Calculated properties

Formula & Symmetry & System & Method & Remark & Result & experiment \\
\hline
CrP & I4/mmm, no. 139 & - & SevenNet-l3i5 (machine-learned potential) & - & volume 15 Å³/atom & CrP (Pnma): volume 12.47 Å³/atom (diffraction) \\
Si2GeC & Cm, no. 8 & - & DFT-PBEsol & - & volume 15 Å³/atom & - \\
KCaWNbO6 & F-43m, no. 216 & at 7.5 GPa & DFT-PBEsol & - & computed band gap 0.0 eV & - \\
Nb5N6 & P6_3/mcm, no. 193 & - & DFT-r2SCAN & - & formation energy -1.3 eV/atom & - \\
Co2SiGe & P4/mmm & +2% uniaxial strain along [110] & DFT-PBEsol & - & density of states within about 0.2 eV of the Fermi level 0.779 states/eV per atom; mean Fermi velocity 3.048 10⁵ m/s; spin polarisation near the Fermi level -45.83 %; largest spin moment on one atom 0.570 μB & - \\
LiTaO3 & R-3c & - & DFT-PBE & - & volume 11 Å³/atom & LiTaO3 (R3c): volume 10.56 Å³/atom (diffraction) \\
Ba2CaAs2 & Cmc2_1, no. 36 & - & revPBE & - & computed band gap 1.1 eV & - \\
BaSr2Nb3O9 & P4/mmm, no. 123 & under biaxial strain of -2.25% in the (001) plane, other dimensions fixed & DFT-PBEsol & - & mean distance to the nearest neighbour 2.146 Å; shortest distance from Sr to its first shell of neighbours 2.783 Å; longest distance from Sr to its first shell of neighbours 2.816 Å & - \\
Ti & P6/mmm & - & DFT-PBE & without LO-TO splitting & highest zone-center phonon 216 cm-1 & - \\
HfTaMoC3 & P-3m1 & at 10 GPa & MACE-MPA-0 (machine-learned potential) & - & volume 11 Å³/atom & - \\
Ga2CS & R3m & +2% uniaxial strain along [0001] & DFT-PBEsol & - & mean transverse strain -0.239 % & - \\
CsCl-type RuHf & - & - & DFT-PBEsol & - & density of states within about 0.2 eV of the Fermi level 0.233 states/eV per atom; mean Fermi velocity 7.158 10⁵ m/s; shear modulus (Hill average) 103.5 GPa; Young's modulus (Hill average) 267.5 GPa; elastic constant C11 396.6 GPa; elastic constant C12 123.0 GPa & - \\
CdZnSeTe & Pm, no. 6 & - & SevenNet-0 (machine-learned potential) & - & volume 30 Å³/atom & - \\
TiTaSi2 & P-6m2 & - & PET-OMAD-S (machine-learned potential) & - & shear modulus (Hill average) 72.51 GPa; Young's modulus (Hill average) 189.3 GPa; Poisson's ratio (Hill average) 0.305; longitudinal speed of sound in a polycrystal 5.749 km/s; transverse speed of sound in a polycrystal 3.044 km/s; elastic Debye temperature 409.7 K & - \\
zinc-blende SnSi & - & - & GFN1-xTB (tight binding) & - & volume 27 Å³/atom & - \\
CoB12C2 & R-3m, no. 166 & - & DFT-PBE & - & lattice constant a 5.593 Å; lattice constant c 12.66 Å & - \\